Calculated properties

## Au2CuSn3 in P-31m
DFT (LDA) results
electronic density of states near the Fermi level (within about 0.4 eV): 0.379 states/eV per atom

## Ni3Sn2S2 in R-3m
DFT-PBE results
remark: doubtful: differences from other cells or methods may come from unequal k-meshes, smearings or other settings
highest zone-center phonon frequency of the computed cell: 377.3 cm⁻¹

## HfO2 in P42/nmc, (100) surface, 5.3 Å film
optB88-vdW results
remark: doubtful: it includes the strain energy of another functional's geometry
E_surf: 2.16 J/m2

## TiTaRu2 in P4/mmm, (110) facet, thickness t = 8.8 Å
DFT-PBEsol results
remark: doubtful: it includes the strain energy of another functional's geometry
E_surf: 2.55 J/m2

## antifluorite dipotassium monosulfide, (111) facet, thickness t = 12.7 Å
DFT (LDA) results
ionization potential (IP): 3.47 eV

## GaAl6P7 in Cm, Hg substituting for Al (site 3 of 6), 1 in 18
DFT-PBEsol results
theoretical largest gap near EF: 1.338 eV
theoretical HOMO-LUMO energy gap ΔEHL: 0.000 eV

## Hf3CN2 in I4/mmm, (001) facet, thickness t = 13.8 Å
DFT-PBE results
⟨dNN⟩: 2.242 Å
geometric slab thickness excluding atomic radii: 11.56 Å
shortest interatomic distance: 2.163 Å

## La2Si3N4O3 in P-42_1m, (100) facet, thickness t = 7.8 Å
HSE03 results
ionization potential (IP): 4.39 eV

## Cs2MoTlF6 in Fm-3m, (110) facet, thickness t = 6.8 Å
DFT-PBE results
maximum site-projected spin moment: 1.625 μ_B

## tetradymite (Bi2Te2S) in R-3m, nanosheet, 1 monolayer
DFT (LDA) results
theoretical Eg (direct): 1.132 eV
lab value: bulk Bi2Te2S (R-3m): band gap = 0.22 eV (polycrystal, from the Seebeck coefficient against temperature)

## WMo2Ni2 in C2/m, (100) surface, 11.9 Å film
DFT-PBE results
work function Φ: 4.24 eV

## Al3BP4 in P-43m
PBE+D3(BJ) results
remark: doubtful: it includes the strain energy of another functional's geometry
alloy formation enthalpy from the F-43m parent compounds BP and AlP: 164.8 meV per atom

## rock-salt titanium(III) nitride in Fm-3m, C-for-N substitution, substitution level 1/16
DFT-PBEsol results
remark: doubtful
energy of substitution: 1.72 eV

## Hg2ZnSeTe2 in I-4m2
PET-MAD-S 1.6 (machine-learned potential) results
G_VRH: 16.49 GPa
VRH Young's modulus: 44.00 GPa
second-order elastic constant C11: 69.50 GPa
second-order elastic constant C12: 23.26 GPa
second-order elastic constant C13: 38.49 GPa
second-order elastic constant C33: 57.82 GPa

## GeBiSbTe4 in R3m, nanosheet, 2-layer
optB88-vdW results
remark: doubtful
CBM depth below vacuum: 4.43 eV

## CuPt-ordered InGaSb2, (11-20) facet, thickness t = 11.4 Å
PET-MAD-S 1.6 (machine-learned potential) results
E_surf: 0.48 J/m2